crystal & space group & case & experiment & method & remark & result \\
\hline
ordered Na$_{0.5}$Rb$_{0.5}$BiSe$_2$ & C2, No. 5 & on the lattice of NaRbBi2S4 & - & PBEsol+D3(BJ) & - & computed direct gap E$_g$,dir 0.637 eV \\
HfZr$_2$PbO$_8$ (hafnium zirconium lead oxide) & I$\bar{4}$2m, No. 121 & at 2.5 GPa & - & r2SCAN meta-GGA & - & lowest ω$_{opt}$(Γ) (< 0 if imaginary) 48.87 cm-1; mean high-frequency relative permittivity 5.397; static refractive index n(0) averaged over directions 2.323; n$_e$ − n$_o$ -0.146 \\
Ti$_2$GaGe$_3$ (titanium gallium germanide) & Amm2, No. 38 & - & - & AM05 & - & E$_f$ -0.55 eV atom⁻¹ \\
intermetallic Lu$_2$MnCo$_2$ & Immm, No. 71 & - & - & MACE-MPA-0 (machine-learned potential) & - & G$_H$ 32.93 GPa; VRH Young's modulus 88.82 GPa; VRH Poisson's ratio 0.349; longitudinal wave velocity of the polycrystalline aggregate 3.732 km/s; transverse wave speed c$_T$ in a polycrystalline solid 1.798 km/s; Debye temperature Θ$_D$ from the average sound velocity 233.8 K \\
ordered BaScAs$_{0.25}$P$_{0.75}$ & I4mm, No. 107 & - & - & r2SCAN meta-GGA & - & average DOS within approximately ±0.4 eV of the Fermi level 0.871 states/eV per atom; frequency of the highest optical mode at Γ in the computed cell 313.7 cm-1; BaScAs–BaScP mixing energy (P4/nmm endmembers as reference) 1.194 meV atom⁻¹ \\
Al$_2$ZrO$_5$ (aluminum zirconium oxide) & Cmcm, No. 63 & +1% biaxial strain in the (001) plane & - & OFR2 & - & strain energy per atom 1.911 meV atom⁻¹; half-trace of the in-plane stress tensor (compression negative) 3.033 GPa \\
TlInS (thallium indium sulfide) & Cmcm, No. 63 & -2.4% biaxial strain in the (001) plane & - & r²SCAN+SOC & - & computed band-gap energy 0.00 eV \\
Ca3SbBrCl2 & P4/mmm & - & - & MGGAC & - & electron effective mass 0.44 m_e \\
wurtzite BN & - & +2.25% shear strain between [1-100] and [11-20] & unstrained BN (F-43m): electronic permittivity 4.5; unstrained BN (zincblende, F-43m): refractive index 2.117 (nominally at 540-590 nm) & r2SCAN meta-GGA & - & lowest ω$_{opt}$(Γ) (< 0 if imaginary) 486.2 cm-1; mean high-frequency relative permittivity 4.464; static refractive index n(0) averaged over directions 2.113 \\
AuAgCl$_6$ (gold silver chloride) & R$\bar{3}$, No. 148 & - & - & HSE06 hybrid DFT & - & lowest ω$_{opt}$(Γ) (< 0 if imaginary) 54.20 cm-1 \\
CuAu-type In$_{0.5}$Ga$_{0.5}$As & - & +3% uniaxial strain along [001], other dimensions held & - & r2SCAN meta-GGA & - & avg. NN distance r$_{NN}$ 2.543 Å; shortest bond length from In to its first coordination sphere 2.648 Å; longest In bond length in the first coordination shell 2.648 Å \\
SrPdO3 & C2/m & - & - & r2SCAN meta-GGA & - & total (electronic + ionic) dielectric constant 16.3 \\
AlSc4InN6 & P3m1 & - & - & GGA-PBEsol & - & E$_f$ -1.52 eV atom⁻¹ \\
Al$_2$Se$_3$ (aluminum selenide) & I4$_1$md, No. 109 & - & Al2Se3 (wurtzite, P63mc): band gap 3.1 eV (298 K) & HSE06 hybrid DFT & - & computed band-gap energy 3.56 eV \\
TiSnPtS$_6$ (titanium tin platinum sulfide) & R3, No. 146 & - & - & PET-MAD-S 1.6+D3(BJ) (machine-learned potential) & without LO-TO splitting & highest optical phonon frequency at Γ 328 cm-1 \\
Ba$_2$LaTaO$_6$ (barium lanthanum tantalum oxide) & C2/m, No. 12 & -3% biaxial strain in the (001) plane & unstrained Ba(La0.5Ta0.5)O3 (alloy): static permittivity 37 (ceramic, microwave) & r²SCAN+D3(BJ) & - & total (electronic + ionic) dielectric constant 29.1 \\